{"compound": "α-quartz germania", "space_group": "P3121", "system": "Al_Ge–Y_Ge pair", "method": "HSE06", "remark": "Al_Ge–Y_Ge can rearrange into a lower defect; Y_Ge can rearrange into a lower defect", "binding energy of the complex for Al_Ge^0 + Y_Ge^0 → (Al_Ge-Y_Ge)^0 (isolated defects minus complex) [eV]": 1.81, "binding energy of the complex for Al_Ge^- + Y_Ge^0 → (Al_Ge-Y_Ge)^- (isolated defects minus complex) [eV]": 0.45, "binding energy of the complex for Al_Ge^- + Y_Ge^- → (Al_Ge-Y_Ge)^2- (isolated defects minus complex) [eV]": -0.84}
{"compound": "Ag2ZnSnS4", "space_group": "I-4", "system": "N on S's site", "method": "r²SCAN with HSE06 band edges", "(0/-) defect level above the top of the valence band [eV]": 0.71, "(0/-) defect level below the bottom of the conduction band [eV]": 0.92}
{"compound": "1T-ZrS2", "space_group": "P-3m1", "system": "P on S's site, in the growth that favours it most", "method": "r²SCAN+rVV10 with HSE06 band edges", "defect formation energy of the +3 charge state for E_F at the valence band edge [eV]": -0.52, "defect formation energy of the +2 charge state for E_F at the valence band edge [eV]": 1.10, "defect formation energy of the +1 charge state for E_F at the valence band edge [eV]": 1.59, "defect formation energy of the 0 charge state for E_F at the valence band edge [eV]": 2.00, "defect formation energy of the -1 charge state for E_F at the valence band edge [eV]": 2.53}
{"compound": "Sc2Pt4GaAl", "space_group": "P-3m1", "system": "(0001) surface, ending in Pt over Ga and, on the other side, ending in Sc over Pt and Al", "method": "r2SCAN", "averaged surface energy E_surf [J/m2]": 1.61, "average isotropic surface stress (positive = tensile) [N/m]": 0.2}
{"compound": "VCoNiRh(111)", "space_group": "Pmmm", "system": "terminated by VCoNiRh over VCoNiRh", "method": "r2SCAN", "average surface stress (f_xx + f_yy)/2 (positive in tension) [N/m]": 1.7}
{"compound": "rutile tin dioxide", "space_group": "P42/mnm", "system": "Al_Sn–In_Sn pair", "method": "PBE0", "remark": "the host may rearrange around Al_Sn–In_Sn(+1)", "(+/0) defect level above the top of the valence band [eV]": 1.14}
{"compound": "3R beta-copper(I) thiocyanate(11-20)", "space_group": "R3m", "system": "terminated by CuSCN over CuSCN, from the bulk band edges", "method": "HSE06", "E_vac − E_VBM [eV]": 5.53, "measured": "CuSCN (3-layer polytype, R3m): ionisation energy 5.72 eV (film, nanostructure, synchrotron photoemission)"}
{"compound": "L12 TiAl3", "space_group": "Pm-3m", "system": "dilute Ge solute", "method": "r2SCAN", "remark": "it replaces Al; with a chemical potential of -0.22 eV for the replaced atom", "E_sol relative to the pure solute element [eV]": 0.49}